{"compound": "Fr2ZnCdSbAs", "space_group": "Cm", "method": "r2SCAN", "atomic volume [A^3/atom]": 37.2}
{"compound": "rhombohedral CoPt2Ni", "space_group": "R-3m", "method": "EAM (force field)", "atomic volume [A^3/atom]": 12.8}
{"compound": "triclinic W2Ru3Pt", "space_group": "P1", "method": "MACE-MPA-0 (machine-learned potential)", "atomic volume [A^3/atom]": 15.0}
{"compound": "cubic Zr4Co3NiBi4", "space_group": "P-43m", "method": "MACE-MPA-0 (machine-learned potential)", "atomic volume [A^3/atom]": 20.1}
{"compound": "orthorhombic SbAsTe3", "space_group": "Pnma", "method": "r²SCAN+D3(BJ)-ATM", "atomic volume [A^3/atom]": 31.7}
{"compound": "tetragonal AgCd2AlS4", "space_group": "I-42m", "method": "PET-OMat-S (machine-learned potential)", "atomic volume [A^3/atom]": 23.8}
{"compound": "monoclinic InGa2AlS6", "space_group": "C2/c", "method": "r2SCAN", "atomic volume [A^3/atom]": 20.4}
{"compound": "rhombohedral RbCrSe2", "space_group": "R-3m", "method": "PET-OMat-S (machine-learned potential)", "atomic volume [A^3/atom]": 25.3}
{"compound": "HgAl2Se2Te2", "space_group": "C2", "method": "PBEsol", "atomic volume [A^3/atom]": 28.6}
{"compound": "tetragonal Mg2Ir2Si", "space_group": "P4/mbm", "method": "r²SCAN+SOC", "atomic volume [A^3/atom]": 16.2}
{"compound": "monoclinic FePt2Pd2Ni3", "space_group": "P2/m", "method": "r²SCAN+rVV10", "atomic volume [A^3/atom]": 13.2}
{"compound": "HoVO4", "space_group": "I41/amd", "method": "PET-OMat-S+D3(BJ) (machine-learned potential)", "atomic volume [A^3/atom]": 13.4, "experiment": "volume 13.30 Å³/atom (diffraction)"}
{"compound": "tetragonal TiNb2Mo2Co", "space_group": "I4/mmm", "method": "r²SCAN+rVV10", "atomic volume [A^3/atom]": 15.4}
{"compound": "orthorhombic In2Ga3AsSb4", "space_group": "Imm2", "method": "PBEsol", "atomic volume [A^3/atom]": 29.6}
{"compound": "orthorhombic CaNi2Pd2Ga6", "space_group": "Amm2", "method": "PBEsol", "atomic volume [A^3/atom]": 15.6}
{"compound": "tetragonal MgHf4In5", "space_group": "P4/mmm", "method": "r2SCAN", "atomic volume [A^3/atom]": 21.5}
{"compound": "triclinic ordered Sn0.75Ge0.25O", "space_group": "P1", "method": "r²SCAN+rVV10", "atomic volume [A^3/atom]": 18.1}
{"compound": "orthorhombic EuCa2Sn4", "space_group": "Immm", "method": "r2SCAN", "atomic volume [A^3/atom]": 30.9}
{"compound": "trigonal MgAu2ZnAl", "space_group": "P3m1", "method": "PBEsol", "atomic volume [A^3/atom]": 17.8}
{"compound": "monoclinic Al5PSb3As", "space_group": "Cm", "method": "WC", "atomic volume [A^3/atom]": 26.2}
{"compound": "tetragonal YVSe4", "space_group": "I4_1/a", "method": "LDA", "atomic volume [A^3/atom]": 23.6}
{"compound": "monoclinic Sc6Se5", "space_group": "C2/m", "method": "PET-OMat-S (machine-learned potential)", "atomic volume [A^3/atom]": 21.6}
{"compound": "Mg3HgTe2Se2", "space_group": "Cmm2", "method": "WC", "atomic volume [A^3/atom]": 30.5}
{"compound": "monoclinic Al3GaS4I4", "space_group": "Cm", "method": "HSE06+D3(BJ)", "atomic volume [A^3/atom]": 28.1}